Computed values

crystal & space group & system & functional & remark & result & measured \\
\hline
hexagonal NbW₃S₈ & P6̄m2, hexagonal & +2% [0001] uniaxial strain & PBE+D3(BJ) & - & mean transverse strain -0.057 % & - \\
orthorhombic TaNbW₂S₈ & Cmmm, orthorhombic & +1.5% [001]/[100] shear strain & PET-OMat-S (machine-learned potential) & - & energy relative to the unstrained cell 0.947 meV/atom; shear stress 1.045 GPa & - \\
rhombohedral AgLuS₂ & R3̄m, rhombohedral & - & WC & - & hole mass (harmonic mean over directions) 0.315 m_e & - \\
cubic K₂TaSbO₆ & Fm3̄m, cubic & - & DFT-r2SCAN & doubtful & hole mass (harmonic mean over directions) 1.356 m_e & - \\
Sr6Gd2W3O18 & R-3m & - & PBE+U & - & net magnetic moment 0.48 μB per atom & - \\
orthorhombic WTi₂VS₈ & Cmm2, orthorhombic & +2.4% (001) biaxial strain & DFT-PBEsol & - & volume 18.7 Å³ per atom & - \\
hexagonal ZrN (zirconium nitride) & P6₃/mmc, hexagonal & +0.8% (0001) biaxial strain & DFT-PBEsol & without LO-TO splitting & highest zone-center phonon frequency 638 cm⁻¹ & - \\
β-Li3PO4 & Pmn21 & +0.75% biaxial strain in the (100) plane & DFT-PBE & - & lowest optical phonon at the zone centre (negative if imaginary) 156.5 cm⁻¹; mean electronic relative permittivity 2.521; long-wavelength refractive index (mean over directions) 1.588 & unstrained Li3PO4 (Pmn21): refractive index = 1.557 (at 589 nm, middle principal value, optical mineralogy) \\
MgScLuGe2 & Cmmm & - & SevenNet-l3i5 (machine-learned potential) & - & shear modulus (Hill average) 32.75 GPa; Young's modulus (Hill average) 85.86 GPa; Poisson's ratio (Hill average) 0.311; longitudinal speed of sound in a polycrystal 4.345 km/s; transverse speed of sound in a polycrystal 2.276 km/s; elastic Debye temperature 277.1 K & - \\
AuBiCl4 & Cmmm & - & PET-MAD-S 1.6+D3(BJ) (machine-learned potential) & - & formation energy -0.76 eV per atom & - \\
CuIn5S4Se4 & Cmm2 & - & DFT-r2SCAN & - & lattice constant a 7.998 Å; lattice constant b 8.195 Å; lattice constant c 11.34 Å; density 4.833 g/cm³; mean distance to the nearest neighbour 2.462 Å; shortest distance from In to its first shell of neighbours 2.452 Å & - \\
tetragonal MnCoPd₃Ni₃ & P4̄m2, tetragonal & -3% (001) biaxial strain & PW91 & - & density of states within about 0.2 eV of the Fermi level 1.063 states/eV per atom; spin polarisation near the Fermi level -62.04 %; largest spin moment on one atom 3.646 μB & - \\
monoclinic K₂MgHfO₄ & C2/m, monoclinic & +2% [001] uniaxial strain & revPBE & doubtful & hole mass (harmonic mean over directions) 2.120 m_e & - \\
monoclinic Mn₂Cu₃ & C2/m, monoclinic & - & DFT-PBEsol & - & shortest distance from Cu to its first shell of neighbours 2.530 Å; longest distance from Cu to its first shell of neighbours 2.621 Å & - \\
trigonal GeSi₂ & P3̄m1, trigonal & - & GFN1-xTB (tight binding) & without LO-TO splitting & highest zone-center phonon frequency 435 cm⁻¹ & - \\
cubic CsSnBr3 & Pm-3m & +2.4% biaxial strain in the (001) plane, other dimensions held & CHGNet 0.3.0 (machine-learned potential) & - & energy relative to the unstrained cell 5.194 meV/atom; mean in-plane stress, positive in tension 0.784 GPa & - \\
rhombohedral TiTa₃NbC₅ & R3m, rhombohedral & -2% [0001] uniaxial strain & PET-OMat-S (machine-learned potential) & - & energy relative to the unstrained cell 5.286 meV/atom; uniaxial stress, positive in tension -7.629 GPa & - \\
cubic BN (boron nitride) & Fm3̄m, cubic & - & rVV10 & - & volume 5.5 Å³ per atom & BN (F-43m): volume = 5.91 Å³/atom (diffraction) \\
rhombohedral YAl₃O₆ & R3, rhombohedral & - & DFT-r2SCAN & - & calculated band gap 5.87 eV & - \\
tetragonal SiGe₅N₈ & I4̄, tetragonal & +1.5% (001) biaxial strain & DFT-PBEsol & - & strain normal to the (001) plane -1.698 % & - \\
hexagonal SnO₂ (tin dioxide) & P6₂22, hexagonal & - & PBE+D3(BJ) & - & volume 22.9 Å³ per atom & SnO2 (P42/mnm): volume = 11.92 Å³/atom (diffraction) \\
BaFe2O4 & P6322 & - & DFT-PBEsol & - & volume 15.4 Å³ per atom & BaFe2O4 (Cmc21): volume = 15.40 Å³/atom (diffraction) \\
chalcopyrite zinc tin arsenide & I4̄2d, tetragonal & - & WC & - & bulk modulus 66 GPa & - \\
Mn3Pt & Pm-3m & - & LAK & not the ground state & density of states within about 0.2 eV of the Fermi level 0.697 states/eV per atom; mean Fermi velocity 3.349 10⁵ m/s; spin polarisation near the Fermi level -68.25 %; largest spin moment on one atom 4.051 μB & ordered moment = 3 μB (for Mn, 77 K, neutron powder diffraction) \\
Cs2RbBiF6 & Fm-3m & - & HSE06@PBE & - & calculated smallest direct gap 6.277 eV & - \\
tetragonal Hg₂SeTe & P4̄m2, tetragonal & -4.5% [001] uniaxial strain & MACE-MPA-0 (machine-learned potential) & - & lowest optical phonon at the zone centre (negative if imaginary) 19.98 cm⁻¹ & - \\
Bi₂S₃ (bismuth sulfide) & - & free-standing 2D crystal & WC & - & ionization potential 6.39 eV & - \\
rhombohedral ZnPb₄Se₄S₄ & R3m, rhombohedral & - & DFT-PBE & - & density of states within about 0.4 eV of the Fermi level 0.493 states/eV per atom & - \\
orthorhombic La₂WO₆ & P2₁2₁2₁, orthorhombic & - & PBE0@PBE & - & calculated band gap 5.89 eV & - \\
orthorhombic MnFe₂Pd₄Ni₅ & Pmm2, orthorhombic & - & PET-OMat-S (machine-learned potential) & - & volume 12.8 Å³ per atom & - \\
tetragonal Pt₆PbSb & P4/mmm, tetragonal & +1.5% [110] uniaxial strain & RPBE & - & density of states within about 0.2 eV of the Fermi level 0.555 states/eV per atom; energy relative to the unstrained cell 0.954 meV/atom; uniaxial stress, positive in tension 0.822 GPa & - \\
cubic Mn₃Co₅ & Im3̄m, cubic & - & DFT-PBE & - & density of states within about 0.2 eV of the Fermi level 0.991 states/eV per atom; spin polarisation near the Fermi level 3.22 %; largest spin moment on one atom 2.935 μB & - \\